DFT results

Calculations on trigonal Te [P3121] (+2.4% uniaxial strain along [1-100], other dimensions held) with GGA-PBEsol yield a lowest Γ-point phonon frequency excluding acoustic modes (imaginary reported as negative) of 79.49 1/cm. With r²SCAN+rVV10, we obtain for In4Au [C2/m] (uniaxial [010] strain of +1.6%) a near-Fermi-level density of states (DOS, window half-width ≈ 0.2 eV) of 0.383 states/eV per atom. Calculations on chromium orthoniobate [Cmmm] with GGA-PBE yield a ΔHf of -2.37 eV atom⁻¹. With GGA-PBE, we obtain for Ni2AlAs [Pmc21] (-1% biaxial strain in the (010) plane) a first-shell Al bond distance (max.) of 2.537 Å and a strain perpendicular to the (010) plane of 1.366 %. Calculations on VCrO3 [R32] (ε_biax = +2% in the (0001) plane) with GGA-PBE yield a strain perpendicular to the (0001) plane of -2.150 %. Calculations on CrMoN2 [P-3m1] (on the lattice of NbMoN2) with r²SCAN yield a net magnetic moment μ of 0.64 μB/atom. Calculations on 1T-TiS2 [P-3m1] (-1% biaxial strain in the (0001) plane) with r²SCAN+rVV10 yield a lowest Γ-point phonon frequency excluding acoustic modes (imaginary reported as negative) of 161.6 1/cm. With HSE, we obtain for ordered Sc0.75Ga0.25N [Pm-3m] a theoretical band gap of 0.47 eV. With r²SCAN, we obtain for Cu2Mn2PAs [P4mm] a theoretical band gap of 0.00 eV. With GW (G0W0 from PBEsol), we obtain for cubic titanium(IV) oxide [Fm-3m] a theoretical direct gap Eg,dir of 2.995 eV. Experiment gives TiO2 (anatase, I41/amd) a smallest direct gap of 3.98 eV (experiment quoted from earlier work). Calculations on NbRuSr2O6 [P4/mmm] with SCAN yield a net magnetic moment μ of 0.00 μB/atom. With r²SCAN, we obtain for Al3NP2 [P3m1] (+3% biaxial strain in the (0001) plane) a strain-induced change in total energy of 19.63 meV per atom and an average of the two in-plane principal stresses (tension taken as positive) of 5.985 GPa. With LDA, we obtain for PbHgSSe [R3m] a V/N of 30.5 Å³/atom. With GGA-PBEsol, we obtain for silver(I) metaphosphate [Fd-3m] a Poisson's ratio from the Hill-averaged bulk and shear moduli of 0.324, a polycrystalline longitudinal sound velocity of 7.320 km s⁻¹, a speed of sound (shear waves, polycrystal) of 3.739 km s⁻¹ and a Debye temperature from elastic constants of 585.5 K. Calculations on Zn4HgSe3Te2 [R3m] with Stillinger-Weber (force field) yield a B0 of 68 GPa. Calculations on GaIn3Se2S2 [P3m1] (ε_biax = +1.5% in the (0001) plane) with PET-MAD-S 1.6+D3(BJ) (machine-learned potential) yield a V/N of 27.1 Å³/atom. Calculations on fluorite-type CoSi2 [Fm-3m] with GGA-PBEsol yield a B0 of 195 GPa. In the lab, CoSi2 (Fm-3m) shows a bulk modulus of 158 GPa (298 K, 660 A film on Si(100), from fitted C11 and C12, Brillouin scattering). Calculations on PbTiO3 [R3m] with GW (G0W0 from PBE) yield a theoretical band gap of 3.63 eV. Calculations on GaBaLiP2 [I-4m2] (uniaxial [001] strain of -1%) with HSE06@PBE yield a theoretical band gap of 0.97 eV. With optB86b-vdW, we obtain for rhombohedral Sb [R-3m] a V/N of 31.0 Å³/atom. Measurements on Sb (R-3m) find a volume of 29.99 Å³/atom (78 K, diffraction). With GGA-PBEsol, we obtain for NbTaNa2O6 [C2] a theoretical band gap of 3.79 eV. Calculations on rocksalt lead monoselenide (uniaxial [110] strain of -0.8%) with GGA-PBEsol yield a lowest Γ-point phonon frequency excluding acoustic modes (imaginary reported as negative) of 49.24 1/cm. Calculations on Hf3S4Se2 [P3m1] with LDA (remark: doubtful: it includes the strain energy of another functional's geometry) yield a ΔHf of -1.59 eV atom⁻¹. With GGA-PBEsol, we obtain for SnTi3 [Cmcm] (uniaxial [010] strain of +2%) a near-Fermi-level density of states (DOS, window half-width ≈ 0.2 eV) of 0.920 states/eV per atom, a strain-induced change in total energy of 2.413 meV per atom and a uniaxial normal stress (compression negative) of 2.807 GPa. With r²SCAN, we obtain for a sheet of Sn2PtSSe5 (+1.5% biaxial strain in its plane) (remark: doubtful) a VBM depth below vacuum of 6.12 eV. Calculations on ordered Cd0.5Zn0.5O [P3m1] (ε_biax = +1.5% in the (0001) plane) with PET-OMat-S+D3(BJ) (machine-learned potential) yield a strain-induced change in total energy of 2.656 meV per atom and an average of the two in-plane principal stresses (tension taken as positive) of 1.952 GPa. With LDA, we obtain for Al4PN3 [P-43m] a ΔHf of -1.20 eV atom⁻¹. Calculations on Sn3HfO8 [P-4m2] with HSE06@PBE yield a theoretical band gap of 2.51 eV. With WC, we obtain for a 2D sheet of NiCoO4 (uniaxially strained by +2% along a shortest lattice vector) a theoretical band gap of 0.00 eV. Calculations on CaAu2In [Fm-3m] (on the lattice of YAu2In) with GGA-PBE yield a near-Fermi-level density of states (DOS, window half-width ≈ 0.2 eV) of 0.375 states/eV per atom, a mean Fermi speed of 9.644 10⁵ m/s, an intraband plasma frequency ωp (isotropic average) of 6.634 eV and an orientationally averaged ρλ figure of merit of 11.23 10⁻¹⁶ Ω m². With GGA-PBE, we obtain for NiCoFe4 [Pm] ([100]–[010] shear strain: +6.75%) a net magnetic moment μ of 2.06 μB/atom. With GW (G0W0 from PBEsol), we obtain for NbNO [I41md] a theoretical band gap of 1.89 eV. Experimentally, NbNO (P21/c) has a band gap of 2.1 eV (film).